Simulation summary

B1 aluminum nitride; r2SCAN+rVV10; mean atomic volume 8.2 A^3/atom; vs experiment: AlN (P63mc): volume = 10.43 Å³/atom (diffraction)
Zr₃Mn₂Ge₃ [Cmcm]; DFT (r2SCAN); mean atomic volume 17.6 A^3/atom
disodium tungstate (Na₂WO₄) [P1̄]; DFT (r2SCAN); mean atomic volume 15.6 A^3/atom; vs experiment: Na2WO4 (Fd-3m): volume = 13.59 Å³/atom (298 K, diffraction)
Ca₃HgZn₂Al₁₀Te₂₀ [P1]; DFT (r2SCAN); mean atomic volume 32.1 A^3/atom
germanium arsenide (GeAs) [C2/c]; DFT (r2SCAN); mean atomic volume 26.8 A^3/atom
RuCd₂H₆ [R3̄]; r2SCANh; mean atomic volume 9.2 A^3/atom
CsPtGa₄Sn₂ [P4/mmm]; DFT (r2SCAN); mean atomic volume 26.4 A^3/atom
Hf3PbC2Bi [P2/m]; DFT (r2SCAN); mean atomic volume 19.7 A^3/atom